DFT results

Q: What does GLLB-SC give for cubic perovskite cesium cadmium fluoride?
A: The calculated energy band gap is 6.3 eV.

In the lab, unstrained CaB6 (Pm-3m) shows a volume of 10.17 Å³/atom (diffraction).
Q: What does r²SCAN+D3(BJ) give for CaB6 [Pm-3m] (-2.25% uniaxial strain along [001])?
A: The volume is 10 Å³/atom.

Task: estimate the PBE+D4 result for Ba2Al4AsP3 [P21].
Answer: volume 24 Å³/atom

Q: What does rVV10 give for ordered Cd0.5Zn0.5O [P4/mmm]?
A: The formation energy per atom is -1.1 eV atom⁻¹.